Computed values

HfTiNbN3 (I4mm) was studied in PBEsol, where its bulk elastic modulus equals 286 GPa.
Ga2AlP3 (P3m1) was studied in PBEsol, where its bulk elastic modulus equals 86 GPa.
Within MACE-MPA-0 (machine-learned potential), Fe3Ag (Pm-3m) is found to have a bulk elastic modulus of 154 GPa.
Within PET-OMAD-S (machine-learned potential), ScIn2AlN4 (Cmmm) is found to have a bulk elastic modulus of 199 GPa.
Within PBEsol, zinc-blende GaN (F-43m) is found to have a bulk elastic modulus of 188 GPa. Measurements on GaN (P63mc) find a bulk modulus of 210 GPa (isotropic average of measured elastic constants).
Within PBEsol, CdZnS2 (R3m) is found to have a bulk elastic modulus of 68 GPa.
Zr2CB (P-3m1) was studied in PBEsol, where its bulk elastic modulus equals 200 GPa.
AgPt (P4/mmm) was studied in PBEsol, where its bulk elastic modulus equals 191 GPa.
Within PBEsol, HfZrTiN3 (I4mm) is found to have a bulk elastic modulus of 273 GPa.
Within PBEsol, RhNiTi2 (P4/mmm) is found to have a bulk elastic modulus of 192 GPa.
Ga3NAs2 (I-4m2) was studied in PET-OMAD-S (machine-learned potential), where its bulk elastic modulus equals 89 GPa.
rock salt KF was studied in PBE, where its bulk elastic modulus equals 30 GPa. In experiments on it, the bulk modulus is 30.5 GPa (rocksalt, 293 K).